Simulation summary

When orthorhombic Na₂Si₂S₅ (Cmcm, orthorhombic) is calculated with r2SCAN, the εs is 9. We ran r2SCAN on MgHfN2 (I41/amd) and found that its εs is 43. As measured, Cu3(PO4)2 (P-1) has a static permittivity of 7.33 (polycrystal, microwave measurement at 10.18 GHz). We ran r2SCAN and HSE06 on triclinic copper phosphate (P1̄, triclinic) and found that its εs is 8. We ran r2SCAN and r2SCAN+rVV10 on monoclinic SrAs₂O₄ (C2, monoclinic) and found that its εs is 7. We ran r2SCAN+U and HSE06 on erythrosiderite (K₂FeCl₅·H₂O) and found that its εs is 7. When hexagonal Er₃NiGaS₇ (P6₃, hexagonal) is calculated with r2SCAN and HSE06, the εs is 15. We ran r2SCAN and HSE06 on cubic CoAlCr₄S₈ (F4̄3m, cubic) and found that its εs is 12. When rhombohedral YCu₃S₃ (R3̄, rhombohedral) is calculated with r2SCAN, the εs is 15. When AsTeS2 (P1) is calculated with r2SCAN and r2SCAN+rVV10, the εs is 9. We ran r2SCAN+U and HSE06 on monoclinic MgFeGe₂O₆ (C2/c, monoclinic) and found that its εs is 9. Experiment gives Y2SiO5 (C2/c) a static permittivity of 11.47 (greatest principal value, infrared generalized ellipsometry). When monoclinic YSO (P2₁/c, monoclinic) is calculated with r2SCAN, the εs is 13. We ran r2SCAN on BiTiNbO6 (P1) and found that its εs is 38. When BaSi2O5 (Pnma) is measured, the static permittivity is 6.7 (polycrystal, 92% dense, Hakki-Coleman resonator). We ran r2SCAN on BaSi2O5 (C2/c) and found that its εs is 8. As measured, YTiTaO6 (Pbcn) has a static permittivity of 22.1 (ceramic, at microwave frequency). We ran r2SCAN on monoclinic yttrium titanium tantalate (P2₁/c, monoclinic) and found that its εs is 22. We ran r2SCAN+U and HSE06 on triclinic Li₂CoW₂O₈ (P1̄, triclinic) and found that its εs is 14. We ran r2SCAN+U and HSE06 on olivine-type lithium manganese arsenate and found that its εs is 9. We ran r2SCAN on NdBi2O4Br (P4/mmm) and found that its εs is 29. In the lab, BaNb2O6 (orthorhombic) shows a static permittivity of 30 (ceramic, at microwave frequencies). When orthorhombic barium metaniobate (Pbam, orthorhombic) is calculated with r2SCAN, the εs is 96. We ran r2SCAN+U and HSE06 on brownmillerite dicalcium ferrite and found that its εs is 16. We ran r2SCAN and r2SCAN+rVV10 on tetragonal NaMgSb (P4/nmm, tetragonal) and found that its εs is 15. We ran r2SCAN and r2SCAN+rVV10 on rhombohedral LaCu₃Te₃ (R3̄, rhombohedral) and found that its εs is 17. We ran r2SCAN+U and HSE06 on Mg3MnO2(BO3)2 (C2/m) and found that its εs is 10. When hexagonal La2O2S (P-3m1) is calculated with r2SCAN, the εs is 16. We ran r2SCAN and r2SCAN+rVV10 on KNdTe4 (P4/nbm) and found that its εs is 12.